DFT results

As2S2Se (space group R3m) by MACE-MPA-0+D3(BJ) (machine-learned potential) → volume per atom 21 Å³/atom
ScAl$_{2}$Si (space group Cmcm) by hybrid DFT (HSE06) → volume per atom 17 Å³/atom
BaPt$_{4}$Cd (space group F$\bar{4}$3m), -2% (001) biaxial strain by PET-MAD-S 1.6 (machine-learned potential) → volume per atom 19 Å³/atom
In2Pb (space group C2/m) by DFT-LDA → volume per atom 26 Å³/atom
HfPtS$_{3}$Te (space group P3m1) by optB88-vdW → volume per atom 23 Å³/atom
Pb5GeSe6 (space group C2/m) by DFT (r2SCAN) → volume per atom 28 Å³/atom
rhombohedral graphite (C) (space group R-3m), -2.4% biaxial strain in the (0001) plane by SCAN+rVV10 → volume per atom 8 Å³/atom [experiment: unstrained C (R-3m): volume = 8.74 Å³/atom (diffraction)]
HfSnS$_{2}$Te$_{2}$ (space group P3m1), +1% axial strain in the [11$\bar{2}$0] direction by HSE06+D3(BJ) → volume per atom 26 Å³/atom
TaPt$_{5}$ (space group Cmmm) by hybrid DFT (HSE06) → volume per atom 15 Å³/atom
K$_{2}$RbYI$_{6}$ (space group R3) by r2SCAN0 → volume per atom 49 Å³/atom
YSc2Al6 (space group P6/mmm) by DFT (PBEsol) → volume per atom 19 Å³/atom
MgNi$_{4}$Sb (space group F$\bar{4}$3m) by PET-OMat-S (machine-learned potential) → volume per atom 14 Å³/atom
Ba$_{2}$HfS$_{2}$Se$_{2}$ (space group I4/mmm), +1.2% (001) biaxial strain by PET-OMat-S (machine-learned potential) → volume per atom 30 Å³/atom
delafossite copper(I) gallium oxide (space group R$\bar{3}$m), +1.6% axial strain in the [0001] direction by DFT (PBEsol) → volume per atom 11 Å³/atom [experiment: unstrained CuGaO2 (R-3m): volume = 11.32 Å³/atom (diffraction)]
PbSc$_{2}$HfO$_{6}$ (space group R3) by DFT (r2SCAN) → volume per atom 13 Å³/atom
In$_{5}$N$_{2}$P$_{2}$Sb (space group R3m) by DFT (r2SCAN) → volume per atom 23 Å³/atom
ilmenite-type sodium metaniobate (space group R$\bar{3}$), -1% (0001) biaxial strain by SevenNet-l3i5 (machine-learned potential) → volume per atom 13 Å³/atom [experiment: unstrained NaNbO3 (R-3): volume = 12.83 Å³/atom (diffraction)]
Rb3AuI2 (space group I4/mmm) by PET-MAD-S 1.6 (machine-learned potential) → volume per atom 48 Å³/atom
In$_{7}$As$_{2}$Sb$_{5}$ (space group R3m) by DFT (PBEsol) → volume per atom 33 Å³/atom
Sr$_{2}$CaSe$_{3}$ (space group P$\bar{3}$m1) by DFT (r2SCAN) → volume per atom 29 Å³/atom
CuGa$_{2}$S$_{4}$ (space group I$\bar{4}$) by MACE-MPA-0 (machine-learned potential) → volume per atom 21 Å³/atom
ZrNbAs (space group I4/mmm), +1.6% biaxial strain in the (001) plane by HISS → volume per atom 19 Å³/atom
V$_{2}$WMo (space group Fm$\bar{3}$m) by LAK → volume per atom 15 Å³/atom
β-CuCNS (space group R3m) by DFT (r2SCAN) → volume per atom 17 Å³/atom [experiment: CuCNS (Pbca): volume = 16.53 Å³/atom (diffraction)]
ZrIr$_{2}$In (space group Fm$\bar{3}$m) by DFT (PBEsol) → volume per atom 17 Å³/atom
rhombohedral silver fulminate (AgNCO) by vdW-DF3-opt1 → volume per atom 16 Å³/atom [experiment: volume = 16.27 Å³/atom (diffraction)]
Sr2IrH5 (space group I4mm), +3.6% uniaxial strain along [001] by DFT (r2SCAN) → volume per atom 14 Å³/atom
VSb2 (space group I4/mcm), -1% biaxial strain in the (110) plane by DFT (r2SCAN) → volume per atom 20 Å³/atom [experiment: unstrained VSb2 (I4/mcm): volume = 20.18 Å³/atom (293 K, diffraction)]
In$_{3}$AlSbAs$_{3}$ (space group Cm) by DFT (r2SCAN) → volume per atom 29 Å³/atom
Hg$_{2}$STe (space group I$\bar{4}$2d) by DFT (r2SCAN) → volume per atom 31 Å³/atom
CoNiP (space group P4/nmm) by DFT-LDA → volume per atom 11 Å³/atom
V$_{6}$AlSb (space group Pm$\bar{3}$) by MACE-MPA-0 (machine-learned potential) → volume per atom 15 Å³/atom